RbPrS2 (R-3m): theory against experiment

### Volume
| source | value | notes |
|---|---|---|
| PET-OMat-S (machine-learned potential) | 30.33 Å³/atom | calculated |
| DFT (PBEsol) | 28.15 Å³/atom | calculated |
| r2SCAN+rVV10 | 29.56 Å³/atom | calculated |
| SevenNet-0 (machine-learned potential) | 30.41 Å³/atom | calculated |
| DFT (r2SCAN) | 29.72 Å³/atom | calculated |
| experiment | 29.44 Å³/atom | 293 K, diffraction |

### Lattice constant a
| source | value | notes |
|---|---|---|
| DFT (PBEsol) | 4.149 Å | calculated |
| experiment | 4.222 Å | α-NaFeO2 type, X-ray diffraction |
| experiment | 4.221 Å | - |

### Lattice constant c
| source | value | notes |
|---|---|---|
| DFT (PBEsol) | 22.67 Å | calculated |
| experiment | 22.897 Å | 293 K, diffraction |
| experiment | 22.87 Å | α-NaFeO2 type, X-ray diffraction |